compound  symmetry  system  functional  remark  result  measured
tantalum selenide TaSe2  -  Te substitutional on Se (TeSe) in a sheet, 1 of 24 replaced  DFT-PBEsol  -  work function φ 5.38 eV  -
Cu3AgTiTe4  I222  -  DFT-HSE06  -  calculated VBM–CBM gap 1.56 eV  -
potassium cerium copper sulfide K2CeCu2S4  No. 12  -  DFT-r2SCAN  -  average distance between Cu and its 4 nearest neighbours 2.367 angstrom  -
Ti2MnFePt2Al2  No. 115  Ag substitutional on Fe (AgFe), 1 of 4 replaced  DFT-r2SCAN  doubtful: the run may have ended in a false, metastable or unconverged electronic or spin state  DOS near EF (about ±0.4 eV) 0.691 states/eV per atom; spin polarization P close to the Fermi level -20.21 %; total spin magnetic moment of the cell 17.59 μ_B; highest spin magnetic moment among all atomic sites 3.545 μ_B  -
ScAl2P3  P-6m2  neutral Al-on-Sc antisite, 24-atom cell  DFT (LDA)  -  DOS near EF (about ±0.4 eV) 0.283 states/eV per atom  -
Sc4SbTe3  No. 139  neutral interstitial Sc (Sc_i), vs. pure elements, 32 atoms/cell  DFT-PBEsol  -  defect formation energy 3.14 eV  -
SrAu10Zn2  P-1  neutral Zn-on-Au antisite (site 2 of 6), 26-atom cell, from the pure elements  BEEF-vdW  doubtful: it includes the strain energy of another functional's geometry  defect formation energy -0.65 eV  -
ScGeTe  No. 129  -  PET-OMat-S (machine-learned potential)  -  elastic stiffness c44 44.93 GPa; νH 0.206; longitudinal wave speed cL in a polycrystal 4.537 km/s; vt (polycrystal) 2.762 km/s; θD from the mean sound velocity 323.3 K  -
zinc tantalum oxide ZnTa2O6  No. 44  (100) surface, 11.3 Å thick  DFT-HSE06  -  surface energy σ 0.93 J m⁻²  -
intermetallic CaAu2In2  -  (100) surface slab, slab thickness of about 9 Å, indexed in the ordered cell, In atoms nearest the surface replaced with Sn  DFT-PBEsol  -  DOS near EF (about ±0.2 eV) 0.584 states/eV per atom  -
strontium calcium silicide SrCaSi4  No. 164  (11-20) surface, 7.8 Å thick  BEEF-vdW  -  work function φ 3.70 eV  -
zirconium telluride ZrTe  No. 187  -  DFT-r2SCAN  -  lattice parameter along the a axis 3.807 angstrom; lattice parameter c 3.866 angstrom  a = 3.764, c = 3.86 Å (295 K, powder X-ray diffraction)
intermetallic Nb2MnPd  No. 123  Pt substitutional on Pd (PtPd), 1 of 8 replaced  BEEF-vdW  -  DOS near EF (about ±0.4 eV) 0.865 states/eV per atom  -
Cd3Zn2S5  C2  (100) surface, 13.4 Å film  HISS  -  calculated Eg^dir 2.590 eV  -
strontium calcium sulfide Sr3CaS4  No. 65  -  DFT-HSE06  -  calculated maximum gap around the Fermi energy 3.430 eV; calculated E_LUMO − E_HOMO 3.430 eV  -
α-UO3  P-3m1  -  DFT-PBEsol  -  heat of formation -2.99 eV/atom  UO3 (phase not stated): formation enthalpy = -291 kcal/mol (298 K)
KCaClBr2(100)  No. 63  8.4 Å thick  SevenNet-0 (machine-learned potential)  -  surface energy σ 0.29 J m⁻²  -
hafnium carbide Hf4C3  No. 166  (11-20) surface, 6.5 Å thick  DFT (LDA)  -  calculated VBM–CBM gap 0.00 eV  -
strontium gold nitride Sr2AuN  No. 166  (11-20) surface, 5.7 Å thick  DFT-HSE06  -  VBM depth below vacuum 2.93 eV  -
In4Al3As4Sb3  R3m  neutral Al vacancy (next to 1 As and 3 Sb), 42-atom cell, from the pure elements  r2SCAN+D3(BJ)-ATM  doubtful: it includes the strain energy of another functional's geometry  defect formation energy 3.03 eV  -
niobium boride NbB2  No. 164  W substitutional on Nb (WNb), 1 of 18 replaced  DFT-r2SCAN  -  DOS near EF (about ±0.4 eV) 0.341 states/eV per atom  -
Y6PbGeC2  No. 225  -  mBEEF  -  heat of formation -0.69 eV/atom  -
lanthanum rhodium phosphide LaRh2P2  No. 69  -  r2SCAN+SOC  -  DOS near EF (about ±0.4 eV) 0.384 states/eV per atom  -
La5CSe4  No. 79  S substitutional on Se (SSe), 1 of 12 replaced  DFT-HSE06  -  DOS near EF (about ±0.4 eV) 0.370 states/eV per atom  -
intermetallic Ta3Ag2  No. 69  -  DFT-HSE06  -  DOS near EF (about ±0.4 eV) 0.482 states/eV per atom  -
InGa3B4As6Sb2  P1  -  DFT-r2SCAN  -  D_calc 5.576 g cm⁻³; mean nearest-neighbour distance 2.219 angstrom; lattice parameter along the a axis 6.592 angstrom; b-axis lattice constant 7.537 angstrom; lattice parameter c 7.705 angstrom; average distance between In and its 4 nearest neighbours 2.576 angstrom  -
intermetallic SrAu2Cu(11-20)  No. 166  11.1 Å thick  r2SCAN+SOC  doubtful: it includes the strain energy of another functional's geometry  surface energy σ 0.91 J m⁻²  -
titanium manganese silicide Ti2Mn3Si  No. 194  (10-10) surface, 12.2 Å thick  DFT-PBEsol  -  surface energy σ 3.06 J m⁻²  -
intermetallic Ba4SrInGa5  No. 187  -  DFT-r2SCAN  -  lattice parameter along the a axis 6.009 angstrom; lattice parameter c 10.87 angstrom  -
intermetallic NiAg2Zn5(100)  No. 139  8.0 Å thick  DFT-HSE06  doubtful  DOS near EF (about ±0.2 eV) 0.235 states/eV per atom  -
titanium telluride Ti3Te  No. 221  (111) surface, 14.1 Å thick  DFT-HSE06  doubtful: it includes the strain energy of another functional's geometry  surface energy σ 1.40 J m⁻²  -
In4GaP4As  No. 44  -  HISS  -  calculated VBM–CBM gap 1.67 eV  -